Within r²SCAN+U, FeMn<sub>2</sub>MoO<sub>6</sub> (space group R3, no. 146) is found to have a calculated minimum direct band gap of 0.45 eV.

2H-CuInO2 (space group P63/mmc) was studied in r2SCAN, where its mean atomic volume equals 13.7 Å³/atom. Measurements on CuInO2 (R-3m) find a volume of 13.60 Å³/atom (diffraction).

KLaO<sub>4</sub>Tc (space group P4/nmm, no. 129) was studied in r2SCAN, where its net magnetization equals 0.00 μ_B/atom.

Within r2SCAN, Er<sub>2</sub>InPd<sub>5</sub> (space group P4/mmm, no. 123) is found to have a mean atomic volume of 17.9 Å³/atom.

Ba<sub>2</sub>Mo<sub>5</sub>NO<sub>8</sub> (space group P4/mmm, no. 123) was studied in r2SCAN, where its maximum magnetic moment on an individual atom equals 0.94 Bohr magnetons, its saturation magnetization equals 0.00 T, its absolute spin polarisation at the Fermi level equals 0.0 % and its energy change from FM to the most stable non-FM ordering equals -26.4 meV per magnetic atom.

Within r²SCAN+U, F<sub>3</sub>Li<sub>2</sub>MnO<sub>4</sub>Sr<sub>2</sub> (space group P-42<sub>1</sub>m, no. 113) is found to have an enthalpy of formation of -2.90 eV atom⁻¹.

Within r2SCAN, F<sub>5</sub>Pb<sub>2</sub>Tl (space group I4/mcm, no. 140) is found to have a calculated bandgap of 4.53 eV.

LiMn2(PO4)2 (space group P1) was studied in r2SCAN, where its D<sub>calc</sub> equals 3.68 g cm⁻³, its E<sub>compound</sub> − E<sub>competing</sub> phases equals 24 meV/atom, its E<sub>coh</sub> per atom equals 5.23 eV atom⁻¹ and its N(E<sub>F</sub>) equals 0.09 per eV per atom.